Simulation summary

Ta2CuB2 [C2/m, no. 12]
functional: r2SCAN
cell volume per atom: 11 Å3/atom

cubic lithium iodide
functional: diffusion Monte Carlo on cohesion (with LDA's fixed nodes)
DMC cohesive energy: 2.89 eV per atom
expt.: cohesive energy = 128 kcal/mol

TiTcO4 [P21212, no. 18]
functional: r²SCAN+U
bulk elastic modulus: 239 GPa

lithium alanate [Pnc2, no. 30]
functional: r²SCANh
formation energy from the elements: -0.2 eV per atom
expt.: LiAlH4 (P21/c): formation enthalpy = -116.3 kJ/mol (298.15 K)

Fe5Pd [P-3m1, no. 164]
functional: r2SCAN
bulk elastic modulus: 178 GPa

manganese ditelluride [P-3m1, no. 164]
functional: r²SCAN+rVV10
cell volume per atom: 26 Å3/atom
expt.: MnTe2 (Pa-3): volume = 27.89 Å³/atom (diffraction)

ZnTa2N4 [I-42d]
functional: r2SCAN
cell volume per atom: 12 Å3/atom

SrFe4Sb12 [Im-3, no. 204]
functional: r2SCAN
formation energy from the elements: -0.1 eV per atom

CoMnGaCrN4 [Pmn21, no. 31]
functional: r2SCAN
net spin moment: 0.4 μ_B/atom

ZnRu2O5 [Pmn21, no. 31]
functional: PET-OMat, harmonic, on a structure that the potential relaxed and DFT didn't
minimum optical mode frequency at Γ from a machine-learning force field (MLFF, imaginary modes negative): 40 cm⁻¹
maximum phonon frequency at Γ from a machine-learned interatomic potential (no NAC): 680 cm⁻¹
minimum phonon frequency over cell-doubling q-points with a machine-learned interatomic potential (negative values denote imaginary frequencies): 15 cm⁻¹
wavenumber of the largest imaginary mode from a machine-learned force field (written as negative, 0 if absent): 0 cm⁻¹
highest phonon frequency from a machine-learned interatomic potential: 680 cm⁻¹
average vibrational frequency calculated with a machine-learned force field: 376 cm⁻¹

RuNbO4 [I41md]
functional: PBEsol
formation energy from the elements: -2.0 eV per atom

InAlF4 [P4/mbm, no. 127]
functional: HSE06
computed minimum direct band gap: 4.01 eV